Calculated properties

HSE06 gives La₃As₂O (Immm, orthorhombic) an elastic Debye temperature θ_D of 286.0 K.

HSE06 gives Ba₂SrW₂O₉ (R-3m, rhombohedral) (+1.12% [1-100]/[0001] shear strain) a calculated band gap E_g of 4.12 eV.

PET-OMat-S (machine-learned potential) gives InAu₅Al (P4/mmm, tetragonal) a lowest optical-branch frequency at the BZ center (negative for an imaginary mode) of 40.76 cm⁻¹.

HSE06 predicts that yttrium oxide (Y₂O₃) (R-3c, rhombohedral) has a cell volume per atom of 14.5 A^3/atom. Experimentally, Y2O3 (Ia-3) has a volume of 14.81 Å³/atom (diffraction).

r2SCAN+D3(BJ)-ATM gives calcium pyrovanadate (Ca₂V₂O₇) (P-1, triclinic) (+2% biaxial (001) strain at constant perpendicular cell length) an average high-frequency dielectric constant of 3.701 and a static refractive index n(0) averaged over directions of 1.924.

PET-OMat-S (machine-learned potential) predicts that HfNiTi₂Si₄ (Pm, monoclinic) (remark: without LO-TO splitting) has an ω_max(Γ) of 455 cm⁻¹.

AM05 gives ordered AlSb₀.₂₅P₀.₇₅ (P2₁, monoclinic) (with the lattice vectors of Al₄SbAs₃) a calculated band gap E_g of 0.44 eV.

PBEsol gives RbAuClF2 (C2/m) a Hill shear modulus of 3.65 GPa, a Young's modulus (Voigt–Reuss–Hill average) of 9.74 GPa, a highest phonon frequency at q = 0 for the cell used in the calculation of 581.5 cm⁻¹, a Poisson's ratio (Voigt–Reuss–Hill average) of 0.335, a longitudinal sound velocity v_l (polycrystalline) of 1.737 km s⁻¹ and a v_t (polycrystal) of 0.866 km s⁻¹.

HISS predicts that Fe₂Mn₂Al (R-3m, rhombohedral) has a net magnetic moment μ of 2.81 μB/atom.

r2SCAN+D3(BJ) gives TeSbBr (P3m1, trigonal) (with the lattice vectors of TeAsBr) a calculated lowest direct bandgap of 1.029 eV.

SevenNet-l3i5 (machine-learned potential) predicts that Ba2ZrPbO6 (Fm-3m) has a formation energy of -2.47 eV atom⁻¹.

rVV10 gives 1T-zirconium ditelluride (+4.5% strain applied along the [1-100] axis) (remark: without LO-TO splitting) an ω_max(Γ) of 196 cm⁻¹.

LDA predicts that Cu2Sb (P63/mmc) has a formation energy of 0.15 eV atom⁻¹. Experiment gives Cu2Sb (P4/nmm) a formation enthalpy of -12.6 kJ/mol (298 K).

HSE06 predicts that Cu₂HgSiSeTe₃ (Cm, monoclinic) (-2.4% strain applied along the [100] axis) has a calculated band gap E_g of 0.88 eV.

PBEsol+SOC gives CaTiPt₂Al (I-4m2, tetragonal) (remark: doubtful: it includes the strain energy of another functional's geometry) a formation energy of -0.89 eV atom⁻¹.

r2SCAN predicts that CsRbCu₂BrCl₃ (Cm, monoclinic) (remark: doubtful) has a hole effective mass (harmonic mean over directions) of 4.293 mₑ.

PBEsol gives MgNbRuIr (F-43m, cubic) a longitudinal sound velocity v_l (polycrystalline) of 5.682 km s⁻¹, a v_t (polycrystal) of 3.091 km s⁻¹ and an elastic Debye temperature θ_D of 416.6 K.

HSE06 gives SrPbMgO₂ICl (Cm, monoclinic) (with the lattice vectors of SrPbCdO₂ICl) (remark: without LO-TO splitting) an ω_max(Γ) of 562 cm⁻¹.

r2SCAN gives Ba2SrMoO6 (Fm-3m) an average electron effective mass of 0.84 mₑ.

vdW-DF-C09 gives RbCaAuS₂ (Cmme, orthorhombic) (remark: doubtful: it relaxed to a cell whose proportions differ from the given one's by over 8%) a hole effective mass (harmonic mean over directions) of 1.111 mₑ.

PET-MAD-S 1.6 (machine-learned potential) gives AgCdIrH₆ (F-43m, cubic) a longitudinal sound velocity v_l (polycrystalline) of 3.563 km s⁻¹, a v_t (polycrystal) of 1.540 km s⁻¹ and an elastic Debye temperature θ_D of 248.7 K.

PET-OMAD-S (machine-learned potential) gives Li₂GeMoN₄ (I-4, tetragonal) (+1% isotropic strain within the (001) plane) a cell volume per atom of 11.9 A^3/atom.

r2SCAN gives InAl₂Ga₃N₆ (P1, triclinic) an average nearest-neighbor distance around Al (CN = 4) of 1.891 Å.

HISS predicts that W₂TiSiC₄ (P3m1, trigonal) (remark: without LO-TO splitting) has an ω_max(Γ) of 779 cm⁻¹.